Within PET-OMat-S (machine-learned potential), orthorhombic Ga2AlN3 (#44) is found to have a lattice thermal conductivity at room temperature, averaged over x, y and z of 103.0 W/m-K and an average lattice thermal conductivity of the isotopically pure crystal at room temperature of 110.1 W/m-K.
In experiments on NaRhO2 (R-3m), the volume is 10.75 Å³/atom (diffraction). O3-NaRhO2 was studied in PET-OMat-S (machine-learned potential), where its volume per atom equals 11 A^3/atom.